Br1 Li1 O1 Pb1 in P4/nmm / HSE06+D3 / computed electronic band gap 2.8 eV
cubic antiperovskite Ca$_3$SbN / DFT-r2SCAN / computed electronic band gap 0.7 eV
pyrolusite (MnO$_2$) / r2SCANh / computed electronic band gap 1.9 eV [lab value: band gap = 0.26 eV (powder)]
K1 S2 Ti1 in R$\bar{3}$m / DFT-PBE / computed electronic band gap 0.0 eV
YOF in R-3m / DFT-HSE06 / computed electronic band gap 6.5 eV [lab value: band gap = 7.2 eV (powder)]
La3 Sb1 Se3 in Cc / an optimally tuned hybrid with spin-orbit coupling / computed electronic band gap 1.2 eV
InAlS3 in Cmc21 / DFT-HSE06 / computed electronic band gap 3.2 eV
Ba2 I1 P1 in R$\bar{3}$m / DFT-HSE06 / computed electronic band gap 1.9 eV
I2 Se2 Ta1 in P$\bar{1}$ / HSE06+D3 / computed electronic band gap 1.6 eV
O6 Pb2 Te1 Zn1 in Fm$\bar{3}$m / DD-RSH-CAM with spin-orbit coupling / computed electronic band gap 3.6 eV
S3 Sn1 Zn1 in Cmc2$_1$ / DFT-HSE06 / computed electronic band gap 1.1 eV
Be1 C1 N2 in P2$_1$/c / r2SCAN+rVV10 / computed electronic band gap 2.0 eV